r2SCAN+D3(BJ) predicts that orthorhombic C4H16Cl6N2Pt (space group Immm, No. 71) (remark: doubtful) has an electron effective mass of 1.71 m0.
r2SCAN-L gives trigonal AlSiO3 (space group P-31m, No. 162) (+1.5% biaxial strain in the (0001) plane) an electron effective mass of 1.18 m0.
r²SCAN predicts that tetragonal TiNb2Si2 (titanium niobium silicide) (space group P4/mbm, No. 127) (-2.25% biaxial strain in the (001) plane, other dimensions held) has a D(E) averaged from about 0.2 eV below to about 0.2 eV above EF of 0.241 states/eV per atom, a strain energy of 25.37 meV per atom and a mean in-plane normal stress in the tension-positive convention of -11.83 GPa.
TPSS predicts that CsKTl2Pb2 (space group P4mm) (remark: doubtful: the k-mesh, or the interpolation on it, may be too coarse) has a D(E) averaged from about 0.2 eV below to about 0.2 eV above EF of 0.355 states/eV per atom.
LDA gives monoclinic Ta3NiO8 (tantalum nickel oxide) (space group Cm, No. 8) (remark: doubtful: it includes the strain energy of another functional's geometry) a ΔHf of -2.77 eV atom⁻¹.
r²SCAN gives RuCo3Si8 (space group Cmmm) a maximum distance from Ru to its first-shell neighbors of 2.430 Å.
HSE06 gives tetragonal Gd3ZrO (gadolinium zirconium oxide) (space group P-4m2, No. 115) a D(E) averaged from about 0.4 eV below to about 0.4 eV above EF of 0.612 states/eV per atom and a largest atomic spin magnetic moment of 7.149 μ_B.
AM05 predicts that tetragonal Ni-Pd-Cu-Zn compound NiPdCu4Zn6 (space group I4/mmm, No. 139) has a D(E) averaged from about 0.4 eV below to about 0.4 eV above EF of 0.328 states/eV per atom.
SevenNet-l3i5 (machine-learned potential) gives Ce2O2Cl5 (space group Cmmm) (-0.75% biaxial strain in the (010) plane) a strain energy of 1.084 meV per atom and a mean in-plane normal stress in the tension-positive convention of -0.786 GPa.
GAM gives trigonal Hg3SSe2 (space group P3m1, No. 156) (+2% uniaxial strain along [0001]) a mean atomic volume of 31.6 Å3/atom.
WC predicts that LiFeSe2 (space group I41/amd) has a total magnetic moment per atom of 0.65 μB/atom.
rVV10 gives monoclinic SiBr4 (space group C2/c, No. 15) (at 8 GPa) a mean atomic volume of 24.2 Å3/atom. In experiments on SiBr4 (P21/c) at ambient pressure, the volume is 33.91 Å³/atom (147 K, diffraction).